{"formula": "L12 Ni₃Si", "case": "uniaxially strained by -1% along [110]", "xc": "HSE06", "DOS within ~0.2 eV of E_F [states/eV per atom]": 0.331, "average v_F [10⁵ m/s]": 1.979, "strain energy E_s [meV/atom]": 0.962, "tension-positive uniaxial stress [GPa]": -3.103}
{"formula": "hexagonal VSi₂", "experiment": "volume 12.82 Å³/atom (diffraction)", "xc": "mBEEF", "volume [Å^3/atom]": 12.4}
{"formula": "tetragonal intermetallic VWRh₆", "sg": "P4/mmm", "xc": "HSE06", "DOS within ~0.2 eV of E_F [states/eV per atom]": 0.468}
{"formula": "hexagonal Pt₃Pd₃Ge₂Si", "sg": "P-6", "xc": "PET-OMAD-S (machine-learned potential)", "softest optical mode frequency at q = 0 (negative if unstable) [cm-1]": 45.12}
{"formula": "orthorhombic ordered Hg₀.₈Cd₀.₂Se₀.₄Te₀.₆", "sg": "Imm2", "case": "(010) plane strained biaxially by -0.5%", "xc": "Stillinger-Weber (force field)", "softest optical mode frequency at q = 0 (negative if unstable) [cm-1]": 32.24}
{"formula": "tetragonal intermetallic Sr₄ZnAu", "sg": "P4/mmm", "xc": "HSE06", "DOS within ~0.2 eV of E_F [states/eV per atom]": 1.177, "single-crystal elastic constant C11 [GPa]": 20.23, "single-crystal elastic constant C12 [GPa]": 25.56, "single-crystal elastic constant C13 [GPa]": 8.92, "single-crystal elastic constant C33 [GPa]": 34.50, "single-crystal elastic constant C44 [GPa]": -3.24}
{"formula": "HfZr2", "sg": "P6/mmm", "case": "-0.5% biaxial strain in the (0001) plane", "xc": "PBEsol", "volume [Å^3/atom]": 21.7}
{"formula": "tetragonal intermetallic MoPt₂Al", "sg": "P4/mmm", "xc": "SCAN+rVV10", "enthalpy of formation [eV/atom]": -0.79}
{"formula": "hexagonal intermetallic NbCu₂", "sg": "P6/mmm", "case": "in the unit cell of NbAu₂", "xc": "PBEsol", "basal-plane ρλ [10⁻¹⁶ Ω m²]": 36.84, "ρλ along the c-axis [10⁻¹⁶ Ω m²]": 10.27}
{"formula": "orthorhombic intermetallic TiMnIrNi", "sg": "Pmmm", "xc": "r²SCAN", "remark": "not the ground state", "enthalpy of formation [eV/atom]": -0.58}
{"formula": "orthorhombic niobium vanadium oxide NbVO₅", "sg": "Ama2", "case": "(001) plane strained biaxially by +3.6%", "xc": "DD-PBE0", "theoretical band gap E_g [eV]": 4.49}
{"formula": "tetragonal potassium lithium cadmium sulfide KLiCdS₂", "sg": "I-4m2", "case": "in the unit cell of KLiZnS₂", "xc": "HSE06", "average distance from each atom to its closest neighbor [Å]": 2.661, "average Cd-site bond length (4 nearest neighbors) [Å]": 2.493}
{"formula": "tetragonal lanthanum yttrium phosphide LaYP₂", "sg": "P4/mmm", "xc": "HSE12s", "remark": "without LO-TO splitting", "highest phonon wavenumber at q = 0 (without LO–TO splitting) [cm-1]": 279}
{"formula": "TaNbCr4", "sg": "F-43m", "case": "on the lattice of HfNbCr4", "xc": "LDA", "DOS within ~0.2 eV of E_F [states/eV per atom]": 1.127}
{"formula": "TiW3CN3", "sg": "Pmm2", "xc": "r²SCAN", "density [g/cm^3]": 13.47, "average distance from each atom to its closest neighbor [Å]": 2.161, "lattice constant a [Å]": 2.807, "b lattice parameter [Å]": 2.882, "length of lattice vector c [Å]": 9.956, "average Ti-site bond length (6 nearest neighbors) [Å]": 2.176}
{"formula": "Mg2ZrSO3", "sg": "Cm", "xc": "optPBE-vdW", "enthalpy of mixing ΔH_mix from the C2/m end members Mg₂ZrO₄ and Mg₂ZrS₄ [meV/atom]": 57.26}
{"formula": "tetragonal intermetallic SrAu₂Sn₂", "sg": "I4/mmm", "xc": "PBEsol", "ρ(300 K) [micro-ohm cm]": 17.8}
{"formula": "rhombohedral ordered Mg₀.₂₅Zn₀.₇₅O", "sg": "R-3m", "case": "under 4 GPa", "xc": "PBEsol", "softest optical mode frequency at q = 0 (negative if unstable) [cm-1]": 103.4, "lattice thermal conductivity at 300 K, averaged over x, y and z [W/m-K]": 7.648, "basal-plane (⊥ c) lattice thermal conductivity at T = 300 K [W/m-K]": 8.336, "c-axis lattice thermal conductivity at 300 K [W/m-K]": 6.272, "isotropic average of the lattice thermal conductivity tensor at 300 K in the absence of isotopic disorder [W/m-K]": 7.781}
{"formula": "hexagonal SiO₂", "sg": "P6₃22", "case": "uniaxially strained by +2.4% along [0001]", "xc": "non-SCC DFTB (tight binding)", "strain energy E_s [meV/atom]": 5.911, "tension-positive uniaxial stress [GPa]": 5.457}
{"formula": "hexagonal zirconium nickel phosphide ZrNi₆P₄", "sg": "P-6m2", "xc": "r²SCAN", "ρ(300 K) [micro-ohm cm]": 75.9}
{"formula": "orthorhombic titanium gallium silicide TiGaSi", "sg": "Cmcm", "case": "under 3 GPa", "xc": "HISS", "DOS within ~0.2 eV of E_F [states/eV per atom]": 0.296}
{"formula": "Be2Hg2STe3", "sg": "Pmm2", "xc": "vdW-DF2", "softest optical mode frequency at q = 0 (negative if unstable) [cm-1]": -106.1}
{"formula": "wurtzite BeTe", "sg": "P6₃mc", "xc": "PBEsol", "volume [Å^3/atom]": 22.0}
{"formula": "Zr6Cr3Ir2Au", "sg": "Cmmm", "xc": "TM", "remark": "doubtful: it includes the strain energy of another functional's geometry", "enthalpy of formation [eV/atom]": -0.28}